Calculations on ordered Ta₀.₅Nb₀.₅PtPd₄ (space group #12) (+4.5% [100] uniaxial strain) with DFT-PBEsol (remark: without LO-TO splitting) yield a highest phonon wavenumber at q = 0 (without LO–TO splitting) of 212 cm-1.
Calculations on PdAl2 (space group Fm-3m) with MVS yield a density of electronic states g(E) within roughly 0.2 eV on either side of the Fermi level of 0.366 states/eV per atom and a Fermi-surface average of v_F of 11.14 10⁵ m/s.
As measured, SrCO3 (Pnma) has a volume of 12.76 Å³/atom (diffraction). With MACE-MPA-0 (machine-learned potential), we obtain for SrCO₃ (strontium carbonate) (space group #44) an atomic volume of 14.2 Å^3/atom.
With DFT-PBEsol, we obtain for intermetallic Sc₃NiCu₂ (space group #123) an E_f of -0.35 eV per atom.